Calculated properties

Al4ZrGeS10 (space group Amm2), -0.5% biaxial strain in the (100) plane by DFT (r2SCAN) → volume 20.6 Å³/atom
Ag2Al2SeS3 (space group C2) by DFT (PBEsol) → mean electron effective mass 0.19 m_e
α-BiFeO3, -1% biaxial strain in the (11-20) plane by HISS (remark: doubtful) → hole mass (harmonic mean over directions) 2.025 m_e
MnAu6Cd (space group C2/m) by MACE-MPA-0 (machine-learned potential) → volume 18.0 Å³/atom
CrCo2PdN (space group P4/mmm) by PBEsol+SOC → density of states within about 0.2 eV of the Fermi level 1.182 states/eV per atom, largest spin moment on one atom 2.030 μB, largest orbital moment on one atom, in size 0.024 μB
ZrV2S (space group Cmcm) by PBEsol+DMFT → largest lasting moment of a d shell in the paramagnet 0.170 μB, largest instantaneous moment of a d shell 1.858 μB, mass enhancement of the quasiparticles 1.224
NaCuBi2O2S2 (space group P-4m2) by MACE-MPA-0+D3(BJ) (machine-learned potential) → elastic constant C44 19.87 GPa, Poisson's ratio (Hill average) 0.345, longitudinal speed of sound in a polycrystal 4.006 km/s, transverse speed of sound in a polycrystal 1.947 km/s, elastic Debye temperature 254.2 K
Ga2TeSe4 (space group I4/m), +2% uniaxial strain along [001] by DFT (r2SCAN) → mean electron effective mass 0.25 m_e
NaAu3VTe4 (space group P-43m) by r²SCAN+SOC → net magnetic moment 0.11 μB/atom
Cr3Si-type Mo3Pt, at 5 GPa by mBEEF → density of states within about 0.2 eV of the Fermi level 0.974 states/eV per atom
ZnS (space group P3m1), +2% biaxial strain in the (10-10) plane by DFT (r2SCAN) → lattice constant c 31.74 Å, density 4.042 g/cm³, mean distance to the nearest neighbour 2.340 Å, shortest distance from S to its first shell of neighbours 2.339 Å, longest distance from S to its first shell of neighbours 2.365 Å, strain normal to the (10-10) plane -1.590 %; vs experiment: unstrained ZnS (phase not stated): density 4.05 g/cm³
HfPt2S2Se4 (space group P3m1), at 0.5 GPa by HSE06+D3 → computed band gap 0.62 eV
Zr3TiO8 (space group P-43m), +2.4% biaxial strain in the (001) plane by MN15-L (remark: doubtful) → hole mass (harmonic mean over directions) 2.471 m_e
MnZr3O4F6 (space group Fm-3m) by PBE+U → volume 11.4 Å³/atom
Cu2GeS3 (space group Imm2), +1.5% biaxial strain in the (001) plane by DFT (PBEsol) → computed band gap 0.00 eV; vs experiment: unstrained Cu2GeS3 (Cc): band gap 1.65 eV (powder, 295 K, quantum-efficiency edge)
Nb6GaPt (space group Pm-3) by AM05 → volume 17.0 Å³/atom